Calculated properties

At the BEEF-vdW level, Ba3GeO (Imma) shows an atomic volume of 32 Å3/atom.
According to HSE06, wadsleyite (dimagnesium silicate) has an atomic volume of 10 Å3/atom. In experiments on it, the volume is 9.61 Å³/atom (diffraction).